r²SCAN gives Fe6Cu2Al in R-3 a magnetic moment of 1.66 μB/atom.
PBEsol+DMFT at 600 K, paramagnetic predicts that BaO₃V in Pm-3m (double counting: following, bands: pbesol, kelvin: 600) has a paramagnet's gap by DMFT of 0.0 eV, a mass enhancement by DMFT of 1.70, an electronic heat capacity coefficient γ by DMFT, per formula unit of 8.8 mJ/(mol K²), a paramagnet's largest lasting local moment along one axis by DMFT of 0.45 μB and a largest instantaneous local moment along one axis by DMFT of 1.60 μB.
r²SCAN gives Al₂CoGeMn₂ in P4/mmm a calculated band gap of 0.00 eV.
r²SCANh gives O₈Pt₃Sr₂ in R-3m a volume of 14.2 Å³/atom.
r²SCAN predicts that AsN₃Zn₂ in Cmc2₁ has a volume of 11.5 Å³/atom.
r²SCAN predicts that Al₂Cu₂O₅ in C2/c has a volume of 9.8 Å³/atom.
r²SCAN+rVV10 predicts that GaSe (gallium selenide) in P4₂/ncm has a magnetic moment of 0.00 μB/atom.
r²SCAN predicts that C₃CrMo₃ in Pmm2 has a volume of 10.7 Å³/atom.
r²SCAN gives Er₂Fe₁₅Mn₂ in P6₃/mmc a volume of 13.8 Å³/atom.
r²SCAN predicts that BIr₅RuScSn in Imm2 has a shear modulus of 129 GPa and a Young's modulus of 334 GPa.
r²SCANh gives CaFe₈In₄O₂₄V₂ in P-3m1 a calculated band gap of 2.62 eV.
r²SCAN predicts that AlCNb₂ MAX phase in P6₃/mmc has a bulk modulus of 186 GPa. In the lab, it shows a bulk modulus of 165 GPa (polycrystal, ultrasonic speeds of sound).